Task: estimate the LDA result for tetragonal MnFeCo6 in P4/mmm (remark: doubtful).
Answer: E_form -0.01 eV/atom

Q: What does optB88-vdW give for Sn2ZnSe3 in I4/mmm?
A: The E_form is -0.49 eV/atom.

Q: What does PET-MAD-S 1.6 (machine-learned potential) give for BaCd2S3 in Cmmm?
A: The E_form is -1.16 eV/atom.

Task: estimate the MACE-MPA-0 (machine-learned potential) result for orthorhombic bismuth tantalate (BiTaO4) in Cmmm.
Answer: E_form -2.29 eV/atom

Q: What does LDA give for orthorhombic Zn3CSe in Pmmm?
A: The E_form is 0.28 eV/atom.

Q: What does r2SCAN give for hexagonal WVS2Te2 in P-6m2 (remark: doubtful: it includes the strain energy of another functional's geometry)?
A: The E_form is -0.52 eV/atom.

Q: What does PET-OMat-S+D3(BJ) (machine-learned potential) give for trigonal arsenic(III) iodide (AsI3) in P-31m?
A: The E_form is -0.52 eV/atom.
In experiments on AsI3 (D0_5, trigonal, R-3), the formation enthalpy is -58.2 kJ/mol (298 K).

Task: estimate the MACE-MPA-0 (machine-learned potential) result for LuYAl2O6 in P4/mmm.
Answer: E_form -3.32 eV/atom

Task: estimate the optB86b-vdW result for trigonal Sr3PbTi2O9 in P-3m1 (remark: doubtful: it includes the strain energy of another functional's geometry).
Answer: E_form -2.86 eV/atom

Q: What does vdW-DF-cx give for rhombohedral ThB2C in R-3m (remark: doubtful: it includes the strain energy of another functional's geometry)?
A: The E_form is -0.59 eV/atom.

Q: What does LAK give for cubic Co2AgAl in Fm-3m (remark: doubtful: it includes the strain energy of another functional's geometry)?
A: The E_form is 0.34 eV/atom.

Task: estimate the PBEsol result for rutile-type iridium dioxide.
Answer: E_form -0.89 eV/atom
Experiment gives it a formation enthalpy of -242.7 kJ/mol (298.15 K).

Q: What does PBEsol give for hexagonal CoCu in P-6m2?
A: The E_form is 0.16 eV/atom.

Q: What does PW91 give for B1 lead(II) selenide?
A: The E_form is -0.58 eV/atom.
Experimentally, it has a formation enthalpy of -99.5 kJ/mol (298.15 K, recalculated from 473-573 K data, electrochemical cell).

Q: What does r2SCAN give for TiGe3O8 in Immm (remark: doubtful: it includes the strain energy of another functional's geometry)?
A: The E_form is -2.19 eV/atom.

Task: estimate the PBE result for hexagonal Fe6Sn4C in P63/mmc.
Answer: E_form 0.01 eV/atom

Q: What does PET-OMat-S (machine-learned potential) give for B1 lutetium monoselenide?
A: The E_form is -1.58 eV/atom.

Q: What does PBE give for tetragonal Ho2Ni2Sn in P4/mbm?
A: The E_form is -0.61 eV/atom.

Q: What does r2SCAN give for trigonal PdMoTe4 in P-3m1 (remark: doubtful: it includes the strain energy of another functional's geometry)?
A: The E_form is -0.14 eV/atom.

Task: estimate the rev-vdW-DF2 result for MoTe2 in Pa-3.
Answer: E_form 0.12 eV/atom
In experiments on MoTe2 (P21/m), the formation enthalpy is -84 kJ/mol (powder, 298.15 K, quoted from O'Hare and Hope).

Task: estimate the PBE result for rhombohedral Ga4AlIn3As8 in R3m.
Answer: E_form -0.30 eV/atom

Q: What does r2SCAN give for orthorhombic HgInGaTe4 in Aem2 (remark: doubtful: it includes the strain energy of another functional's geometry)?
A: The E_form is -0.36 eV/atom.

Q: What does PBEsol give for tetragonal In2GaAs3 in I-4m2?
A: The E_form is -0.22 eV/atom.

Q: What does PBEsol give for orthorhombic BAlAsSb in Pmm2?
A: The E_form is 0.19 eV/atom.

Task: estimate the PBEsol result for orthorhombic TaNb4C5 in Amm2.
Answer: E_form -0.22 eV/atom

Task: estimate the PBEsol result for tetragonal strontium iron niobate (Sr2FeNbO6) in P4/mmm.
Answer: E_form -2.62 eV/atom

Q: What does PBEsol give for rhombohedral Li2GeWS6 in R3?
A: The E_form is -0.63 eV/atom.

Q: What does LDA give for monoclinic Zn2SSe in Cm?
A: The E_form is -0.80 eV/atom.

Q: What does PBEsol give for Mg2YTaO6 in P4/mmm?
A: The E_form is -2.32 eV/atom.

Task: estimate the LDA result for tetragonal MgGeO2 in P4/nmm (remark: doubtful: it includes the strain energy of another functional's geometry).
Answer: E_form -1.98 eV/atom

Task: estimate the PBE result for monoclinic MnPtNi2 in C2/m.
Answer: E_form -0.10 eV/atom

Q: What does PET-OMat-S (machine-learned potential) give for MgGeSi2P4 in I-4?
A: The E_form is -0.16 eV/atom.